Calculated properties

r²SCAN+U gives monoclinic iron(III) oxide (C2/m, No. 12) a V/N of 12 Å^3/atom. When Fe2O3 (R-3c) is measured, the volume is 10.06 Å³/atom (diffraction).

r²SCAN+rVV10 predicts that trigonal WNa3Sb3Te2O18 (P321, No. 150) has a V/N of 12 Å^3/atom.

r²SCAN+U gives Pt2TiO6 (Pmn21) a V/N of 11 Å^3/atom.

r²SCAN+rVV10 gives Rb2KCu3P2 (R-3m) a V/N of 25 Å^3/atom.

r²SCAN+U gives BaCu2O4 (I41/a) a V/N of 13 Å^3/atom.

r²SCANh gives NaBiTi2O2F8 (C2) a V/N of 14 Å^3/atom.

B3LYP gives MgAu2O4 (I41/a) a V/N of 12 Å^3/atom.

r2SCAN meta-GGA predicts that tetragonal FeMn10Ge9N20 (I-4, No. 82) has a V/N of 12 Å^3/atom.

HSEsol predicts that orthorhombic InKSb4 (Pnma, No. 62) has a V/N of 34 Å^3/atom.

r²SCAN+rVV10 predicts that monoclinic BiDySbAsSe6 (P2_1/m, No. 11) has a V/N of 28 Å^3/atom.

r²SCAN+rVV10 gives pyrite-type platinum diantimonide a V/N of 23 Å^3/atom. As measured, it has a volume of 22.28 Å³/atom (diffraction).

HSE06 hybrid DFT predicts that MgZn2O3 (Imm2) has a V/N of 12 Å^3/atom.